| formula | space group | case | functional | remark | result | measured |
|---|---|---|---|---|---|---|
| Pb2FeNbO6 | P4/mmm | uniaxial ε_[001] = +2%, ε⊥ = 0 | GGA-PBE | not the ground state | N(E) within ~0.2 eV of EF 0.257 states/eV per atom; DOS spin polarization near EF -53.39 %; maximum local spin moment 3.540 μB; elastic strain energy 2.384 meV atom⁻¹; uniaxial tensile stress (negative in compression) 3.236 GPa | unstrained PbFe0.5Nb0.5O3 (alloy, rhombohedral perovskite, R3): ordered moment = 2.55 μB (polycrystal, for Fe, 4.2 K, neutron diffraction) |
| GaAlAs2 | P-4m2 | (001) plane strained biaxially by -3% | PBE+SOC | - | computed bandgap 1.0 eV | - |
| MgCo6Sn6 | P6/mmm | - | r²SCAN | - | heat of formation 0.1 eV/atom | - |
| AlGe2TaO6 | Fm-3m | - | DFT-LDA | - | heat of formation -2.3 eV/atom | - |
| ReFeAs | P-62m | under 7.5 GPa pressure | GGA-PBE | - | volume 13 Å³ per atom | - |
| MgFeTi2O6 | P1 | - | PBE+U | - | net spin moment 0.0 μB/atom | - |
| NbSeTe | P3m1 | +2.25% biaxial strain in the (0001) plane | PBE+D3(BJ) | doubtful | N(E) within ~0.4 eV of EF 0.757 states/eV per atom | - |
| TiNbMo2 | Imm2 | -1.6% uniaxial strain along [100] | GGA-PBEsol | - | volume 16 Å³ per atom | - |
| Ga4PAs3 | Amm2 | - | GFN1-xTB (tight binding) | without LO-TO splitting | highest Γ-point phonon frequency 293 cm⁻¹ | - |
| Zr5SnN6 | C2/m | on the lattice of Ti5SnN6 | GGA-PBEsol | - | N(E) within ~0.4 eV of EF 0.255 states/eV per atom | - |
| zinc blende BeO | - | (111) plane strained biaxially by -0.8% | Tersoff (force field) | - | volume 7 Å³ per atom | unstrained BeO (P63mc): volume = 6.90 Å³/atom (diffraction) |
| HfTi3Si4 | Pmmm | (001) plane strained biaxially by -1% | GGA-PBE | - | N(E) within ~0.2 eV of EF 0.569 states/eV per atom; elastic strain energy 1.827 meV atom⁻¹; average in-plane normal stress (+ tensile, − compressive) -1.807 GPa | - |